## monoclinic Hf2Te3S3 (Pm, No. 6), atomically thin sheet, 1 monolayer
DFT-LDA results
remark: doubtful
WF: 5.1 eV

## Au (Fm-3m), (110) surface, 11.4 Å film
GGA-PBE results
WF: 5.0 eV
measured: work function = 5.37 eV (fcc, (110) face)

## NbSSe (R3m), sheet, 1 layer
GGA-PBE results
remark: doubtful
WF: 5.9 eV

## rhombohedral Ag2In (11-20) (R3m, No. 160), film 4.5 angstroms in thickness
GGA-PBE results
WF: 4.3 eV